First-principles data

HSE06 gives WC-type molybdenum mononitride (P6̄m2, No. 187) an atomic volume of 9.8 Å³/atom. As measured, MoN (P63mc) has a volume of 10.01 Å³/atom (diffraction).
PBEsol gives Co2ZrGe2 (I4/mmm) (+1.6% biaxial strain in the (110) plane) an atomic volume of 14.5 Å³/atom.